Computed values

formula  symmetry  functional  remark  result  experiment
Gd2O2Te  I4/mmm  DFT (r2SCAN)  -  calculated density 7.95 g/cm3; energy relative to the most stable decomposition products -147 meV/atom; cohesion energy 6.39 eV/atom  -
LaIr₃Si₂ (lanthanum iridium silicide)  #191  DFT-PBE  -  modulus of elasticity in shear 106 GPa; modulus of elasticity in tension 270 GPa  -
ScNi4Si  Cmmm  DFT (r2SCAN)  -  bulk modulus (K) 184 GPa; modulus of elasticity in shear 86 GPa; modulus of elasticity in tension 223 GPa  -
SO₃  #144  r²SCAN+rVV10  -  average volume per atom 12.9 A^3/atom  SO3 (Pna21): volume = 14.34 Å³/atom (diffraction)
LiYSi (lithium yttrium silicide)  #189  DFT-PBE  -  average volume per atom 20.0 A^3/atom  -
NaCuFe₂O₄ (sodium copper iron oxide)  #4  DFT (r2SCAN)  -  calculated density 3.87 g/cm3; energy relative to the most stable decomposition products 68 meV/atom; cohesion energy 4.66 eV/atom  -
SrI₂O₆  #15  DFT-PBE  -  magnetic moment 0.00 Bohr magnetons per atom  -
CrCa₂SbO₆  #14  r²SCAN+U  -  calculated density 5.06 g/cm3; energy relative to the most stable decomposition products -13 meV/atom  -
RbMnAlF6  Imma  r²SCAN+U  -  largest atom-resolved magnetic moment 4.23 Bohr magnetons; spontaneous magnetization 0.00 T; energy change from FM to the most stable non-FM ordering -6 meV per magnetic atom  -
Bi₂Al₂Cr₂O₉ (bismuth aluminum chromium oxide)  #3  DFT (r2SCAN)  -  average volume per atom 12.2 A^3/atom  -
MnTe  F-43m  hybrid DFT (HSE06)  -  calculated E_gap 2.79 eV  MnTe (zincblende, F-43m): band gap = 3.18 eV (film, 10 K)
BaAl₃Ge (barium aluminum germanide)  #107  r²SCAN+rVV10  -  calculated density 4.23 g/cm3; energy relative to the most stable decomposition products 58 meV/atom; cohesion energy 3.84 eV/atom; N(EF) 0.48 per eV per atom  -
CsRhO₂ (cesium rhodium oxide)  #12  DFT (r2SCAN)  -  B0 36 GPa  -
BeCr₂O₄ (beryllium chromium oxide)  #227  r²SCAN+U  -  calculated smallest direct band-gap energy Eg,dir 3.23 eV  -
HfGeTe4  Pmn21  r²SCAN+rVV10  -  average volume per atom 31.4 A^3/atom  HfGeTe4 (Cmc21): volume = 29.03 Å³/atom (290 K, diffraction)
V₂BO₄  #227  DFT-PBE  -  largest atom-resolved magnetic moment 0.97 Bohr magnetons; spontaneous magnetization 0.00 T; unsigned degree of spin polarisation at EF 0.0 %; energy change from FM to the most stable non-FM ordering -32 meV per magnetic atom  -
TaH₂ (tantalum hydride)  #225  DFT (r2SCAN)  -  magnetic moment 0.00 Bohr magnetons per atom  -
Nb₂Zr₃Ge₃B  #193  DFT (r2SCAN)  -  magnetic moment 0.00 Bohr magnetons per atom  -
Zn₂NI  #62  DFT (r2SCAN)  -  calculated density 5.69 g/cm3; energy relative to the most stable decomposition products -57 meV/atom; cohesion energy 2.59 eV/atom  -
V₃NiB₃ (vanadium nickel boride)  #63  DFT (r2SCAN)  -  formation energy per atom -0.77 eV/atom  -
LiI (lithium iodide)  #194  r²SCAN+rVV10  -  average volume per atom 28.5 A^3/atom  LiI (Fm-3m): volume = 27.00 Å³/atom (diffraction)
GdAg4In2  I4/mmm  DFT (r2SCAN)  -  formation energy per atom -0.19 eV/atom  -
Rb2Be3(CN2)4  C222  hybrid DFT (HSE06)  -  calculated E_gap 4.75 eV  -
Ta6Ni5B4  Immm  DFT-PBE  -  magnetic moment 0.04 Bohr magnetons per atom  -
Li₂WO₄ (lithium tungsten oxide)  #146  DFT-PBE  -  calculated density 3.41 g/cm3; energy relative to the most stable decomposition products -39 meV/atom; cohesion energy 5.71 eV/atom  -
AgI (silver iodide)  #150  DFT (r2SCAN)  -  average volume per atom 32.7 A^3/atom  AgI (P6mm): volume = 34.45 Å³/atom (diffraction)
CrCl₂ (chromium chloride)  #140  r²SCAN+U+rVV10  -  calculated smallest direct band-gap energy Eg,dir 2.47 eV  -
LiLuO₂ (lithium lutetium oxide)  #62  the Bethe-Salpeter equation (on r²SCAN's bands)  -  lowest singlet exciton binding energy from the Bethe–Salpeter equation 0.669 eV; splitting between the lowest singlet and the first non-dark singlet 37 meV; singlet–triplet energy gap ΔEST 53.4 meV  -
KTlAl₂Se₄ (potassium thallium aluminum selenide)  #97  DFT (r2SCAN)  -  ion-clamped dielectric constant (r²SCAN) 5.95  -
DySiS3  R-3  hybrid DFT (HSE06)  4f levels left out  calculated smallest direct band-gap energy Eg,dir 2.20 eV  -
intermetallic Lu₆NiTl₂  #71  DFT (r2SCAN)  -  calculated E_gap 0.00 eV  -
RuC₃O₄Br₂  #8  r²SCAN+rVV10  -  formation energy per atom -0.85 eV/atom  -